{"formula": "ordered Ge0.4Si0.6C", "sg": "#160", "xc": "r2SCAN+rVV10", "calculated band gap [eV]": 0.00}
{"formula": "Cu5O4Tl3", "sg": "#5", "xc": "GGA-PBEsol", "remark": "doubtful", "hole conductivity effective mass (directional harmonic mean) [mₑ]": 1.028}
{"formula": "Ag2Au7Sn3", "sg": "#156", "xc": "MACE-MPA-0 (machine-learned potential)", "ΔEf [eV per atom]": -0.04}
{"formula": "Fe2IrNi", "sg": "P4/mmm", "xc": "GGA-PBEsol", "remark": "doubtful: it includes the strain energy of another functional's geometry", "ΔEf [eV per atom]": 0.08}
{"formula": "Co2Cu2Ru", "sg": "#139", "xc": "GGA-PBEsol", "volume per atom [A^3/atom]": 11.5}
{"formula": "Al2CoCu", "sg": "#123", "case": "+2.4% [110] uniaxial strain", "xc": "r²SCAN", "remark": "without LO-TO splitting", "highest phonon wavenumber at q = 0 (without LO–TO splitting) [1/cm]": 374}
{"formula": "NiSnTe2", "sg": "#166", "xc": "PET-OMat-S (machine-learned potential)", "remark": "without LO-TO splitting", "highest phonon wavenumber at q = 0 (without LO–TO splitting) [1/cm]": 167}
{"formula": "Cd2Mg5O7", "sg": "#12", "case": "-2% isotropic strain within the (001) plane", "xc": "HSE06", "calculated band gap [eV]": 3.29}
{"formula": "MoC", "sg": "P63/mmc", "xc": "MACE-MPA-0 (machine-learned potential)", "volume per atom [A^3/atom]": 10.3}
{"formula": "Os2Si3", "sg": "#60", "case": "+1.5% isotropic strain within the (001) plane", "xc": "GGA-PBEsol", "hole conductivity effective mass (directional harmonic mean) [mₑ]": 0.426, "elastic strain energy [meV/atom]": 9.031, "mean in-plane normal stress in the tension-positive convention [GPa]": 6.810}
{"formula": "ThPt2Si2", "sg": "I4/mmm", "case": "-3.6% biaxial strain in the (100) plane", "xc": "LDA", "volume per atom [A^3/atom]": 16.8}
{"formula": "ordered NbSe0.25Te1.75", "sg": "#6", "xc": "r2SCAN+rVV10", "calculated band gap [eV]": 0.00}
{"formula": "NiO3Zn2", "sg": "#8", "xc": "GGA-PBEsol", "remark": "not the ground state", "volume per atom [A^3/atom]": 11.6}
{"formula": "PbS5Zn4", "sg": "#119", "xc": "GGA-PBEsol", "remark": "doubtful: it includes the strain energy of another functional's geometry", "ΔEf [eV per atom]": -0.69}
{"formula": "L12 GaPt3", "xc": "GGA-PBE", "volume per atom [A^3/atom]": 15.4, "expt.": "GaPt3 (P4/mbm): volume 14.76 Å³/atom (diffraction)"}
{"formula": "alpha-Li2O", "case": "ε_biax = +3.6% in the (110) plane, all other strains zero", "xc": "r²SCAN", "calculated band gap [eV]": 5.52, "expt.": "unstrained Li2O (Fm-3m): band gap 8.0 eV (single crystal)"}
{"formula": "GeIr3PdSi3", "sg": "#6", "xc": "r²SCAN", "electronic DOS in a window of about ±0.2 eV centered on the Fermi energy [states/eV per atom]": 0.222}
{"formula": "CoNi3Si8", "sg": "#221", "case": "[001]–[110] shear strain: +2.25%", "xc": "GGA-PBE", "mean NN distance [Å]": 2.325, "d_min(Co–first shell) [Å]": 2.311, "longest Co–X distance (X = first-shell neighbor) [Å]": 2.336}
{"formula": "α-quartz GeO2", "xc": "GGA-PBE", "calculated lowest direct band-gap energy E_dir [eV]": 2.902, "expt.": "band gap 6.6 eV (hexagonal, quartz type)"}
{"formula": "AlB3N4", "sg": "#25", "case": "at a pressure of 4 GPa", "xc": "PBE+D3(BJ)", "calculated lowest direct band-gap energy E_dir [eV]": 2.567}
{"formula": "HfTi2VSe8", "sg": "P2/m", "xc": "GGA-PBEsol", "net magnetic moment μ [μB/atom]": 0.09}
{"formula": "As2EuPdPt", "sg": "#129", "xc": "MACE-MPA-0 (machine-learned potential)", "ΔEf [eV per atom]": -0.78}
{"formula": "Pb2WO5", "sg": "C2/m", "xc": "PET-OMat-S (machine-learned potential)", "volume per atom [A^3/atom]": 18.9}
{"formula": "InAlO3", "sg": "Cm", "case": "-1% biaxial strain in the (001) plane", "xc": "MACE-MPA-0 (machine-learned potential)", "volume per atom [A^3/atom]": 11.6}